[HSE12s] Al4PtGe (P4/mmm): volume = 18 Å³/atom
[Stillinger-Weber (force field)] ordered Hg0.2Zn0.8Te (I-4m2), at 2 GPa: volume = 28 Å³/atom
[DFT-PBEsol] ordered Mg0.75Zn0.25S (I-42m): volume = 22 Å³/atom
[PBEsol+D3(BJ)] rubidium iodate (Pmn2_1): volume = 17 Å³/atom; vs experiment: RbIO3 (Pm-3m): volume 18.47 Å³/atom (diffraction)